Calculated properties

crystal  symmetry  system  theory  remark  result  observed
Pb2HgSe2Te  Immm, orthorhombic  -  r2SCAN+rVV10  doubtful  density of states N(E) averaged over approximately EF ± 0.2 eV 0.215 states/eV per atom  -
TaVC2  P63mc  -  PBEsol  -  density of states N(E) averaged over approximately EF ± 0.2 eV 0.605 states/eV per atom  -
ordered Ta0.5Nb0.5Ru  P4/mmm, tetragonal  biaxially strained by +3% in the (100) plane  LDA  -  density of states N(E) averaged over approximately EF ± 0.2 eV 0.903 states/eV per atom  -
Fe4Co3Ni  I4/mmm, tetragonal  biaxially strained by +2.4% in the (100) plane  r2SCAN  -  density of states N(E) averaged over approximately EF ± 0.2 eV 0.790 states/eV per atom; near-EF spin polarization -64.94 %; maximum atom-resolved spin moment 3.142 μ_B; strain energy 14.17 meV/atom; average in-plane normal stress (+ tensile, − compressive) 7.902 GPa  -
NiMoP2  P63/mmc, hexagonal  -  PBEsol  -  density of states N(E) averaged over approximately EF ± 0.2 eV 0.309 states/eV per atom  -
PbSiCSn  P3m1, trigonal  at 2 GPa  LDA  doubtful  density of states N(E) averaged over approximately EF ± 0.2 eV 0.315 states/eV per atom  -
KBiNb2O6  Fm-3m  -  PBE  -  density of states N(E) averaged over approximately EF ± 0.2 eV 0.374 states/eV per atom  -
ZrNbW2N4  Pmm2, orthorhombic  biaxially strained by -0.5% in the (001) plane  r2SCAN  -  density of states N(E) averaged over approximately EF ± 0.2 eV 0.237 states/eV per atom; strain energy 1.211 meV/atom; average in-plane normal stress (+ tensile, − compressive) -3.410 GPa  -
Fe3PtPd4  P4/mmm, tetragonal  with the lattice vectors of Fe3PtNi4  PBEsol  -  density of states N(E) averaged over approximately EF ± 0.2 eV 0.865 states/eV per atom; near-EF spin polarization -38.92 %; maximum atom-resolved spin moment 2.762 μ_B  -
CuAl3  Cmmm, orthorhombic  -  PBEsol  -  density of states N(E) averaged over approximately EF ± 0.2 eV 0.348 states/eV per atom; Fermi-surface average of vF 11.31 10⁵ m/s; polycrystalline shear modulus in the Voigt-Reuss-Hill approximation 51.48 GPa; aggregate Young's modulus Y (VRH) 133.4 GPa; Voigt-Reuss-Hill Poisson ratio ν_VRH 0.295; polycrystalline longitudinal elastic wave velocity vl 6.570 km/s  -
LiPtInPb  F-43m, cubic  -  SCAN  -  density of states N(E) averaged over approximately EF ± 0.2 eV 0.283 states/eV per atom; Fermi-surface average of vF 9.012 10⁵ m/s  -
Ta2V3CN4  P3m1  +2.4% biaxial strain in the (10-10) plane  PBE  -  density of states N(E) averaged over approximately EF ± 0.2 eV 0.400 states/eV per atom; strain energy 24.50 meV/atom; average in-plane normal stress (+ tensile, − compressive) 16.09 GPa  -
metallic silver  -  +2% uniaxial strain parallel to [001]  r2SCAN  -  density of states N(E) averaged over approximately EF ± 0.2 eV 0.263 states/eV per atom; Fermi-surface average of vF 14.62 10⁵ m/s  -
Sn2CGe  P-4m2, tetragonal  -  r2SCAN  -  density of states N(E) averaged over approximately EF ± 0.2 eV 0.094 states/eV per atom; polycrystalline shear modulus in the Voigt-Reuss-Hill approximation 46.86 GPa; aggregate Young's modulus Y (VRH) 117.7 GPa; single-crystal elastic constant C11 143.2 GPa; single-crystal elastic constant C12 41.10 GPa; single-crystal elastic constant C13 55.80 GPa  -
VNbO4  Cmmm, orthorhombic  -  PBEsol  -  density of states N(E) averaged over approximately EF ± 0.2 eV 0.564 states/eV per atom; near-EF spin polarization 82.73 %; maximum atom-resolved spin moment 1.485 μ_B  -
half-Heusler MnPtSb  -  -  SCAN  -  density of states N(E) averaged over approximately EF ± 0.2 eV 0.331 states/eV per atom; Fermi-surface average of vF 7.643 10⁵ m/s; near-EF spin polarization 36.42 %; maximum atom-resolved spin moment 4.043 μ_B  ordered moment = 4.02 μB (for Mn, XMCD sum rules)